First-principles data

formula & space group & functional & theoretical band gap [eV] & experiment \\
\hline
Y2SiS & R-3m & DFT-HSE06 & 0.00 & - \\
NaBePO4 & I-4 & DFT-HSE06 & 7.80 & - \\
BaIn2P2 & P21/m & r2SCAN+rVV10 & 0.69 & - \\
NaSbS2 & C2/m & DFT-r2SCAN & 0.63 & NaSbS2 (monoclinic, C2/c): band gap 1.73 eV (powder, 300 K, UV-Vis diffuse reflectance) \\